As measured, TiO2 (anatase, I41/amd) has a band gap of 3.2 eV (bulk value). DFT (r2SCAN) gives TiO2 (space group P42/nmc) a calculated band gap of 3.1 eV.

When unstrained MoN (P63mc) is measured, the band gap is 0 eV (a metal, no gap). r²SCAN+D3(BJ)+SOC predicts that δ-MoN (space group P63mc) (+1.5% biaxial strain in the (0001) plane) has a calculated band gap of 0.0 eV.

GFN1-xTB (tight binding) gives NbW3S8 (space group P-6m2, #187) (biaxially strained by +1.2% in the (0001) plane) a calculated band gap of 0.0 eV.

HSE06@PBE predicts that Ga5AlP4As2 (space group Cm, #8) has a calculated band gap of 2.1 eV.